DFT results

Formula & Space group & Theory & Energy of formation [eV/atom] & observed \\
\hline
Br$_8$Fe$_2$Sb & C2/m & r²SCAN+U+rVV10 & -0.61 & - \\
Ca$_6$Pd$_2$Si & P$\bar{6}$2m & DFT-r2SCAN & -0.47 & - \\
K2Pb3Cl8 & C2/m & r²SCAN+rVV10 & -1.66 & - \\
Sc4PtGa3 & Pmm2 & DFT-r2SCAN & -0.84 & - \\
Li$_6$O$_6$Se & R$\bar{3}$ & DFT-r2SCAN & -1.78 & - \\
AlCe$_3$ & P2$_1$/m & DFT-r2SCAN & -0.22 & AlCe3 (P63/mmc): formation enthalpy = -108 kJ/mol (powder, 300 K, direct isoperibol calorimetry) \\
Ga$_2$GeNa$_2$Se$_6$ & Fdd2 & r²SCAN+rVV10 & -0.83 & - \\
Bi$_5$Sb$_7$ & Cm & r²SCAN+rVV10 & -0.01 & - \\